DFT results

With r2SCAN, we obtain for lithium tetrahydridoberyllate (space group I-4) a density of 0.69 g/cm³, a signed distance to the hull of all other phases (positive above) of 65 meV per atom and an atomization energy per atom of 2.62 eV atom⁻¹. Calculations on AlSiS (space group R-3m) with derived from a calculation of effective masses (r2SCAN on HSE06+D3's structure, without spin-orbit coupling) yield an average in-plane hole effective mass (r2SCAN) of 0.30 mₑ. Calculations on KCu4Se4 (potassium copper selenide) (space group I4/m) (element: K) with a learned potential, harmonic, on a structure that the potential relaxed and DFT didn't yield a minimum optical mode frequency at Γ from a machine-learning force field (MLFF, imaginary modes negative) of 39 cm⁻¹, a highest zone-centre mode wavenumber from an ML force field neglecting LO/TO splitting of 231 cm⁻¹, a MLIP-predicted frequency of the softest cell-doubling mode (negative for an unstable mode) of 23 cm⁻¹, a largest imaginary phonon frequency from a machine-learning potential (given as negative, 0 if none) of 0 cm⁻¹, a MLIP maximum phonon frequency of 239 cm⁻¹ and a first moment of the normalised phonon DOS from a machine-learned potential of 132 cm⁻¹. Calculations on intermetallic MgCu2Ga (space group Fm-3m) with r2SCAN yield a heat of formation of -0.1 eV atom⁻¹. With r2SCAN+rVV10, we obtain for Pb2Ge7Te9 (space group P31m) a density of 6.61 g/cm³, a signed distance to the hull of all other phases (positive above) of 40 meV per atom and an atomization energy per atom of 3.30 eV atom⁻¹. With r2SCAN+rVV10, we obtain for intermetallic Na2LiBi (space group R3m) a calculated bandgap energy of 0.5 eV. With r2SCAN, we obtain for Sc2FeH2 (scandium iron hydride) (space group I4/mmm) a max. atomic moment of 2.73 μB, a magnetization of 0.00 T, an absolute value of the spin polarization at E_F of 0.0 % and a FM stabilisation energy against the most favourable competing order of -30 meV per magnetic atom. Calculations on CuScTe2 (copper scandium telluride) (space group P3m1) with r2SCAN+rVV10 yield a calculated bandgap energy of 0.4 eV. Calculations on intermetallic Nb6RuPd (space group Pm-3) with LDA yield a heat of formation of -0.2 eV atom⁻¹. Experiment gives PbZr0.5Ti0.5O3 (perovskite, P4mm) an electronic permittivity of 5.64 (film, spectroscopic ellipsometry). With r2SCAN, we obtain for lead zirconate titanate 50/50 (space group I4mm) a r2SCAN electronic dielectric constant of 6.03. Calculations on intermetallic HfRuBe2 (space group Cmcm) with r2SCAN yield a cell volume per atom of 13 Å³/atom. Calculations on LaNi2P2 (space group I4/mmm) with PBEsol yield a lowest principal resistivity ρ_min at 300 K (phonon scattering only) of 17.28 micro-ohm cm, an electrical resistivity anisotropy ratio (max/min) of 1.64 and a line resistivity at 8 nm linewidth and 300 K (square cross-section) of 30.5 micro-ohm cm. Calculations on YZn2 (space group Imma) with PBEsol yield a line resistivity at 8 nm linewidth and 300 K (square cross-section) of 36.4 micro-ohm cm. With r2SCAN, we obtain for Sm2CF2 (space group P-3m1) (temperature: 300) a lattice thermal conductivity along the most conductive direction at 300 K (BTE, r2SCAN) of 6.35 W m-1 K-1, an average lattice thermal conductivity κ_L at 300 K without isotope scattering (Boltzmann transport equation, r2SCAN) of 5.98 W m-1 K-1, a τ_4ph⁻¹/τ_tot⁻¹ for heat-carrying modes (r2SCAN-BTE, T = 300 K) of 6 % and a mean free path above which phonons carry half of the heat at 300 K (Boltzmann transport, r²SCAN) of 22.3 nm. Calculations on Hf2In3CCl2 (space group P-3m1) with r2SCAN+rVV10 yield a cell volume per atom of 21 Å³/atom. Calculations on TlAgCdSe2 (thallium silver cadmium selenide) (space group P2/m) with r2SCAN+rVV10 yield a net spin moment of 0.0 μB per atom.